First-principles data

With r2SCAN0, we obtain for Ba2YCu3O7 in Pmmm a spin moment of Cu of 0.73 μB.
Calculations on T′-Nd2CuO4 in I4/mmm with SCAN (remark: 4f moments left out) yield a spin moment of Cu of 0.53 μB. When it is measured, the ordered moment is 0.46 μB (for Cu, 80 K, neutron powder diffraction).
Calculations on paramelaconite (Cu4O3) with DFT (r2SCAN) yield a spin moment of Cu of 0.57 μB. As measured, it has an ordered moment of 0.46 μB (single crystal, for Cu, single-crystal neutron diffraction).
With r2SCAN0, we obtain for YBCO-124 (Ba2YCu4O8) a spin moment of Cu of 0.74 μB.